Calculated properties

Compound	Space group	Case	Theory	Calculated bandgap energy [eV]	experiment
CsRbBi2S4	C2	+1.2% shear strain between [100] and [010]	r2SCAN meta-GGA	2.1	-
LaPt2Sn	R-3m	on the lattice of LaPt2Ga	HSE06 hybrid DFT	0.0	-
HfTi3Si2	P-3m1	-	r²SCAN-L	0.0	-
CuGaLa$_2$Sb	#123	-	r²SCAN+rVV10	0.0	-
HfP$_2$Ru$_2$	#139	-	DFT-LDA	0.0	-
HfIrLiSn	#216	-	HSE12	2.5	-
CdHfZn	#129	-	r2SCAN meta-GGA	0.0	-
MgTe	#136	under 2 GPa pressure	GW (G0W0@r²SCAN)	4.1	MgTe (phase not stated) at ambient pressure: band gap 3.49 eV
La$_2$ScSn$_2$	#71	in the La$_2$ScGe$_2$ lattice	HSE06 hybrid DFT	0.0	-
B2 MnNi	-	uniaxial strain ∥ [110]: -1.6%	r2SCAN meta-GGA	0.0	unstrained MnNi (L1_0, P4/mmm): band gap 0 eV (a metal, no gap)
AsLaNi$_2$Sb	#63	-	HSE06 hybrid DFT	0.0	-
Pd$_3$Se$_4$V	#215	-	optB88-vdW	0.0	-
BaCa3S4	P4/mmm	-	DFT-LDA	1.7	-
AlB2-type TiB2	P6/mmm	-1.2% biaxial strain in the (10-10) plane	HSE06 hybrid DFT	0.0	unstrained TiB2 (P6/mmm): band gap 0 eV (a metal, no gap)
POCl	P4/nmm	-	DFT-LDA	0.9	-
AsBiTe$_3$	#11	-	DFT (PBEsol)	0.4	-
Zr3Sn	Cmcm	on the lattice of Ti3Sn	r²SCAN+SOC	0.0	unstrained Zr3Sn (A15, Pm-3n): band gap 0 eV (a metal, no gap)
AgCuGeS$_3$SeSr	#1	-	DD-r²SCANH	1.5	-
Si2N2O	Cmc21	-	mBJ	6.9	-
BiBrCa$_3$Cl$_2$	#123	-	HSE06 hybrid DFT	2.6	-
AlGa$_3$N$_4$	#160	-	HSE06 hybrid DFT	3.4	Al0.25Ga0.75N (alloy, amorphous): optical gap 4.1 eV (film, from transmission cutoff near 300 nm, UV-visible transmission)
LiRh$_2$Zr	#123	-	TM	0.0	-
MgO$_4$Zn$_3$	#166	-	DFT (PBEsol)	1.6	Mg0.25Zn0.75O (alloy, wurtzite, P63mc): band gap 3.8 eV (film, 300 K, optical absorption)
TaNb2N3	P4/mmm	-	r²SCAN+SOC	0.0	-